First-principles data

Formula	Space group	Case	Functional	V/N [Å³ per atom]	expt.
Si2CGe	P3m1	-2.25% uniaxial strain along [0001]	r2SCAN	15	-
InScO3	Cm	-	PBEsol	12	-
HfSi5C4Ge2	Pmm2	+1.6% biaxial strain in the (100) plane	PBE	15	-
Ta2ZrHfO8	Pm	-1.5% uniaxial strain along [100]	r2SCAN	11	-
Heusler AlRu2Nb	-	at 4.5 GPa	r2SCAN	14	AlRu2Nb (Fm-3m) at ambient pressure: volume 14.43 Å³/atom (diffraction)
Cd3HgS2Se2	P3m1	+2% biaxial strain in the (0001) plane	PBEsol	27	-
Zr3GeO8	Immm	-1% uniaxial strain along [010]	PET-MAD-S 1.6 (machine-learned potential)	12	unstrained Zr3GeO8 (I-42m): volume 10.91 Å³/atom (diffraction)
Ni3Pt3FePd	P-4m2	-	PBE	13	-
Ba3LaBi2	Immm	-	PBE	43	-
chalcopyrite cadmium tin diarsenide	I-42d	-	PBE	30	-
ZrHfCl8	P2	-0.75% biaxial strain in the (001) plane	PBE+D3(BJ)	27	-
InB6N7	Fmm2	-	PET-OMat-S+D3(BJ) (machine-learned potential)	10	-